Calculated properties

chalcopyrite ZnSnSb$_2$, +3.6% biaxial strain in the (001) plane by mBJ (remark: doubtful: the gap is so narrow that the bands may be crossed or inverted) → calculated smallest valence-to-conduction band gap at the same k-point 0.043 eV; vs measured: unstrained ZnSnSb2 (I-42d): band gap 0.4 eV
YTeF in C2/m, #12 by PET-MAD-S 1.6 (machine-learned potential) → highest Gamma-point phonon wavenumber of the calculated cell 418.1 cm⁻¹
GeInSbSe in P3m1, #156 by r2SCAN+rVV10 (remark: doubtful) → effective mass of electrons 0.13 m_e
rock-salt PbSe in Fm-3m, +1.5% shear strain between [110] and [001] by DFT-LDA → strain energy E$_s$ 0.180 meV/atom, shearing stress (τ) 0.192 GPa
CdZrGeO5 in C2/c by HISS → volume 14.2 Å3/atom
Al2PSb in C2/m, on the lattice of Ga2PSb by HSE12s → frequency of the lowest Γ-point optical mode (negative values denote imaginary frequencies) 83.70 cm⁻¹
Ti$_2$Co$_3$Al in R$\bar{3}$m, #166 by PET-OMat-S (machine-learned potential) → bulk modulus K 171 GPa
TiV$_2$Mo in Fm$\bar{3}$m, #225 by PET-OMAD-S (machine-learned potential) → VRH shear modulus G 22.70 GPa, polycrystalline Young's modulus (Hill) 65.13 GPa, elastic tensor component C$_{11}$ 227.2 GPa, elastic tensor component C$_{12}$ 136.1 GPa, elastic tensor component C$_{44}$ 13.67 GPa, Poisson's ratio (Voigt–Reuss–Hill average) 0.435
Ga$_3$AlP$_2$Sb$_2$ in Amm2, #38 by PET-OMat-S (machine-learned potential) → bulk modulus K 57 GPa
V$_2$TiMoSi$_4$ in Pm, #6 by r2SCAN meta-GGA → mean density of states in a window of roughly ±0.2 eV centred on E$_F$ 0.728 states/eV per atom
HfTiNbSn in P4mm, #99 by DFT (PBEsol) → mean density of states in a window of roughly ±0.2 eV centred on E$_F$ 0.710 states/eV per atom, average v$_F$ 3.728 10⁵ m/s, VRH shear modulus G 54.08 GPa, polycrystalline Young's modulus (Hill) 142.4 GPa, elastic tensor component C$_{11}$ 175.6 GPa, elastic tensor component C$_{12}$ 117.1 GPa
Mg$_2$Cd$_4$ZnSe$_7$ in R3m, #160 by r2SCAN meta-GGA → volume 27.2 Å3/atom
magnesite (MgCO$_3$), -1.5% biaxial strain in the (0001) plane by DFT (PBEsol) → length of lattice vector a 4.579 Å, lattice constant c 15.07 Å, density 3.070 g/cc, mean distance to the closest neighbouring atom 1.448 Å, shortest O–X distance (X in the first shell) 1.290 Å, maximum first-shell O–neighbour separation r$_{max}$ 1.290 Å; vs measured: unstrained MgCO3 (magnesite, R-3c): a = 4.633, c = 15.016 Å, density 3 g/cm³ (288 to 293 K)
Zr4W in I4/m by HSEsol → mean density of states in a window of roughly ±0.2 eV centred on E$_F$ 0.914 states/eV per atom
CsRbF2 in P4/mmm by DFT (PBEsol) → volume 21.2 Å3/atom
InAl$_4$Sb$_3$As$_2$ in I$\bar{4}$m2, #119 by DFT (PBEsol) (remark: without LO-TO splitting) → maximum zone-center phonon frequency (no LO-TO splitting) 344 cm⁻¹